Calculated properties

crystal; symmetry; system; method; volume [A^3/atom]; lab value
ordered Sc₀.₂₅Al₀.₂₅In₀.₅N; P2/m, no. 10; -2% biaxial strain in the (001) plane; GGA-PBEsol; 10.9; -
BaSrZr2O6; R3m; -; GGA-PBEsol; 14.5; -
ordered Ga₀.₅Al₁.₅O₃; Cm, no. 8; -; SevenNet-0 (machine-learned potential); 9.9; -
CuSbOSe; R3m, no. 160; at 2 GPa; PBE+D4; 18.4; -
CuMg; P4mm, no. 99; -; PET-OMAD-S (machine-learned potential); 15.5; -
CdSnSSe; P4/mmm; at 3 GPa; SevenNet-0 (machine-learned potential); 23.2; -
B2 CoFe; Pm-3m; -; GGA-PBEsol; 11.0; volume 11.66 Å³/atom (diffraction)
ReTiS₂Se₂; Pm, no. 6; +1% biaxial strain in the (001) plane; PBE+D3(BJ); 19.1; -
NiFe₃B₄; Imm2, no. 44; +1.2% biaxial strain in the (010) plane; SevenNet-l3i5 (machine-learned potential); 8.1; -
altaite (lead telluride); -; -; GGA-PBE; 35.9; volume 33.36 Å³/atom (120 K, diffraction)
FeNiSc₂O₆; R3, no. 146; -; GGA-PBE; 10.7; -
NbSi₂CGe₂; Imm2, no. 44; -; GGA-PBE; 18.1; -
hexagonal Gd2O3; P-3m1; -1% uniaxial strain along [11-20]; rigid-ion Morse (force field); 14.9; unstrained Gd2O3 (Ia-3): volume 15.70 Å³/atom (diffraction)
TiCl4; P2/c; -; PBE+D3(BJ); 24.8; TiCl4 (P21/c): volume 29.62 Å³/atom (150 K, diffraction)
InGaSb2; P3m1; +2% biaxial strain in the (0001) plane; GGA-PBE; 34.3; -
AlGaInScO₆; R3, no. 146; +3% biaxial strain in the (0001) plane; PET-OMAD-S (machine-learned potential); 10.8; -